Simulation summary

At the PBE+D3(BJ) level, Hf2ZrTiS8 [P2/m] shows a Hf–neighbour distance averaged over the 6 closest atoms of 2.532 Å.
At the HSE06@PBE level, the (001) surface of rutile SnO2 [P42/mnm] (4.8 Å film) shows a conduction band minimum below the vacuum level of 5.61 eV. When SnO2 (P42/mnm) is measured, the electron affinity is 4.8 eV.
At the DFT (PBE) level, B2 FeCo [Pm-3m, cubic] shows a bulk elastic modulus of 190 GPa. In the lab, it shows a bulk modulus of 188 GPa (300 K).
At the DFT (PBE) level, the (11-20) surface of NaHFCl [R3m] (10.2 Å film) shows an ionization energy of 6.94 eV.
At the PBE+D3(BJ) level, a two-dimensional (2D) nanosheet of 2H-SnS2 [P-3m1, trigonal] (2 layers) shows a theoretical minimum direct band gap of 1.750 eV. As measured, bulk SnS2 (CdI2 type, P-3m1) has a smallest direct gap of 2.88 eV (single crystal, forbidden direct transitions, optical absorption).
According to DFT (PBEsol), the point defect V(Hf)[0] in Hf2CN [P-3m1, trigonal] (36-atom cell, from the pure elements) has an E_form of 6.48 eV.
At the DFT (PBEsol) level, a neutral Sb-on-As antisite (site 6 of 7) in Al8As7Sb [Pm] (32-atom cell, from the pure elements) shows an E_form of 0.83 eV.
According to r2SCAN meta-GGA, the (100) surface of BSbO4 [I-4] (9.6 Å film) has a surface energy σ of 1.25 J m-2.
At the DFT (PBE) level, GaScIn2N4 [P1, triclinic] (remark: doubtful: the cell and its end members may not have kept one structure) shows a GaIn3N4–GaSc3N4 mixing energy (Cm endmembers as reference) of 25.96 meV/atom.
According to DFT (PBEsol), the point defect V(Y)[0] (next to 3 Ge) in Y10Ge3Si3 [P-62m, hexagonal] (32-atom cell) has a DOS near EF (about ±0.4 eV) of 0.702 states/eV per atom.
At the r2SCAN meta-GGA level, the point defect V(Ru)[0] in marcasite-type RuSb2 [Pnnm, orthorhombic] (24-atom cell) shows an average outward breathing displacement of the defect's nearest neighbours of -0.047 Å and a largest displacement magnitude among host-lattice atoms of 0.118 Å.
According to HSE06 hybrid DFT, Cs2NbSbO6 [Fm-3m, cubic] (remark: doubtful: it includes the strain energy of another functional's geometry) has a CsSbO3–CsNbO3 mixing energy (Pm-3m endmembers as reference) of -39.09 meV/atom.
At the DFT (PBE) level, the point defect V(Mg)[0] in MgZnO2 [P4/mmm, tetragonal] (under +3% of biaxial strain in the (001) plane, 32-atom cell) shows an average outward breathing displacement of the defect's nearest neighbours of 0.143 Å and a largest displacement magnitude among host-lattice atoms of 0.169 Å.
According to DFT (PBEsol), Sb4SeTe5 [C2/m, monoclinic] has a mean atomic volume of 30.6 Å^3/atom.
At the PET-OMat-S (machine-learned potential) level, Sn4SSe2Te [Pmmm] shows a largest normal-mode wavenumber at the simulation cell's Brillouin-zone center of 155.3 cm⁻¹.
At the HSE06@PBE level, a sheet of Sn3TeSe5 shows a theoretical electronic band gap of 1.17 eV.
At the MACE-MPA-0 (machine-learned potential) level, YCo3Ni2 [Cmmm] shows a Voigt–Reuss–Hill shear modulus of 60.30 GPa, a modulus of elasticity (Hill average) of 158.5 GPa, a largest normal-mode wavenumber at the simulation cell's Brillouin-zone center of 269.2 cm⁻¹, a VRH Poisson's ratio of 0.314, a polycrystalline P-wave velocity of 5.385 km s⁻¹ and a vt (polycrystal) of 2.804 km s⁻¹.
According to MACE-MPA-0 (machine-learned potential), Fe4Co (100) [C2/m, monoclinic] (5.7 Å film) has a surface energy σ of 2.76 J m-2.
At the rigid-ion Morse (force field) level, Si2GeO6 [C2, monoclinic] shows a mean atomic volume of 13.7 Å^3/atom.
At the revPBE level, Hg2PBr (11-20) [R3m, rhombohedral] (8.6 Å film) shows a conduction band minimum below the vacuum level of 3.41 eV.
At the DFT (PBEsol) level, RbLi4La [P6/mmm] shows a cell parameter a of 5.233 Å, a unit-cell parameter c of 8.880 Å, a mass per unit volume of 1.988 g/cc, a mean nearest-neighbour (NN) spacing of 3.276 Å and a minimum atomic pair distance r_min of 3.021 Å.
According to DFT-LDA, a sheet of GeBi2Te4 [R-3m] (2 layers) has a cleavage energy Ecl of 0.28 J m-2.
According to DFT (PBEsol), the point defect Hf(In) in InVC2 [Cm, monoclinic] (under +1.5% of biaxial strain in the (11-20) plane (on the ordered crystal's own axes), 25% Hf) has a cell parameter a of 5.984 Å, a b of 3.330 Å, a unit-cell parameter c of 5.863 Å, an average nearest-neighbor distance at the 4-coordinate dopant site of 2.160 Å and a volume change per atom of -0.831 %.
According to MACE-MPA-0 (machine-learned potential), Cd6SSe3Te2 [P3m1, trigonal] has a Voigt–Reuss–Hill shear modulus of 13.30 GPa, a modulus of elasticity (Hill average) of 35.74 GPa, a second-order elastic constant C11 of 56.46 GPa, a second-order elastic constant C12 of 31.21 GPa, a second-order elastic constant C13 of 25.37 GPa and a second-order elastic constant C33 of 65.68 GPa.